| Crystal | Space group | Case | Theory | Remark | Result | experimental value |
|---|---|---|---|---|---|---|
| VFe3 | Pm-3m | - | DFT-PBEsol | doubtful | volume 11 Å³ per atom | - |
| Sr2PtAl | R3m | +1.2% equibiaxial strain in (0001) | DFT (LDA) | - | density of states within about 0.2 eV of the Fermi level 0.823 states/eV per atom; mean Fermi velocity 4.188 10⁵ m/s | - |
| B7N2P5 | I-4m2 | - | LAK | - | energy of formation -0.3 eV per atom | - |
| Pb4S2SeTe | P3m1 | - | DFT-HSE06 | - | computed smallest direct gap 1.274 eV | - |
| Ni8PdAuSn2 | P-1 | 2.5 GPa | DFT-r2SCAN | - | volume 13 Å³ per atom | - |
| CoPt5Zn4 | P4/mmm | +1% biaxial strain in the (001) plane | SevenNet-0 (machine-learned potential) | - | energy relative to the unstrained cell 1.189 meV/atom; mean in-plane stress, positive in tension 1.236 GPa | - |
| Rb4BeAsP | P1 | - | DD-RSH-CAM | - | computed band gap 2.1 eV | - |
| Ga3Al2P2Sb3 | I-4m2 | - | DFT-PBEsol | - | volume 25 Å³ per atom | - |
| MgTiZnGa | Pmmm | - | LDA (VWN) | - | density of states within about 0.2 eV of the Fermi level 0.462 states/eV per atom; mean Fermi velocity 4.291 10⁵ m/s | - |
| Cd6PbS3Te4 | R3m | - | DFT-HSE06 | - | computed band gap 0.6 eV | - |
| Mg4SnSiO8 | P3m1 | uniaxial [1-100] strain of +2% | DFT-r2SCAN | - | mean electron mass 0.45 electron masses | - |
| corundum-type V2O3 | R-3c | - | mTASK | - | density of states within about 0.2 eV of the Fermi level 0.247 states/eV per atom; spin polarisation near the Fermi level 100 %; largest spin moment on one atom 2.079 μB | ordered moment = 1.2 μB (for V) |
| Pd8Al | I4/mmm | - | mBEEF | - | computed band gap 0.0 eV | - |
| NiAuSn2 | P21/m | - | PBEsol+DMFT | - | largest lasting moment of a d shell in the paramagnet 0.020 μB; largest instantaneous moment of a d shell 0.947 μB; mass enhancement of the quasiparticles 1.094 | - |
| Cd3HgSe4 | Pm | -2.4% equibiaxial strain in (100) | DFT-r2SCAN | - | longest distance from Se to its first shell of neighbours 2.660 Å; strain normal to the (100) plane 2.180 % | - |
| MgHg3Se3Te | P3m1 | +1.5% biaxial strain in the (11-20) plane | DFT-r2SCAN | - | strain normal to the (11-20) plane -1.604 % | - |
| Hg3ZnS4 | Amm2 | - | MACE-MPA-0 (machine-learned potential) | - | shear modulus (Hill average) 17.84 GPa; Young's modulus (Hill average) 47.98 GPa; Poisson's ratio (Hill average) 0.345; longitudinal speed of sound in a polycrystal 3.393 km/s; transverse speed of sound in a polycrystal 1.651 km/s; elastic Debye temperature 188.3 K | - |
| C18H16O4S2 | P21/c | at 2 GPa | r²SCAN+D3(BJ) | doubtful: the cell isn't fully relaxed | volume 9 Å³ per atom | C18H16O4S2 (P21/c) at ambient pressure: volume = 10.39 Å³/atom (293 K, diffraction) |
| Rb2CaMgSb2 | P-4m2 | - | vdW-DF3-opt2 | - | computed smallest direct gap 1.230 eV | - |
| Zn6STe5 | P3m1 | -3% equibiaxial strain in (10-10) | DFT-PBEsol | - | volume 26 Å³ per atom | - |
| CaSnS2 | P4/nmm | initialized in the P21/m phase | DFT-HSE06 | - | computed smallest direct gap 0.914 eV | - |
| Ti2ZnGa | P4/mmm | +1.2% equibiaxial strain in (001) | PET-OMat-S (machine-learned potential) | - | volume 16 Å³ per atom | - |
| Nb2W2CN2 | Imm2 | constrained to the Nb2Cr2CN2 lattice | HISS | - | computed band gap 0.0 eV | - |
| CrPt | P4/mmm | - | SOGGA | - | net moment 0.0 μB per atom | - |
| hcp Al | - | 5 GPa | TM | - | density of states within about 0.2 eV of the Fermi level 0.401 states/eV per atom; mean Fermi velocity 14.20 10⁵ m/s; enthalpy relative to the bcc structure -78.74 meV/atom | - |
| Mg3GaSn4 | Pmmm | - | PET-MAD-S 1.6 (machine-learned potential) | - | energy of formation 0.0 eV per atom | - |
| Fe4Pt3Ag2 | C2/m | - | SevenNet-0 (machine-learned potential) | - | bulk modulus 128 GPa | - |
| InGaAl8As4Bi6 | Pm | - | PET-MAD-S 1.6 (machine-learned potential) | - | volume 29 Å³ per atom | - |
| WC-type NbN | P-6m2 | +1.5% shear strain between [0001] and [11-20] | DFT (LDA) | - | density of states within about 0.2 eV of the Fermi level 0.130 states/eV per atom; energy relative to the unstrained cell 1.844 meV/atom; shear stress 3.763 GPa | - |
| Na2LiCoH6 | P-3m1 | - | DFT-r2SCAN | - | volume 10 Å³ per atom | - |
| CdZn4Se4Te | R3m | +2% equibiaxial strain in (0001) | DFT-PBEsol | - | computed band gap 0.0 eV | - |
| Pb2MnWO6 | C2/m | - | TASK | - | largest spin moment on one atom 4.593 μB | - |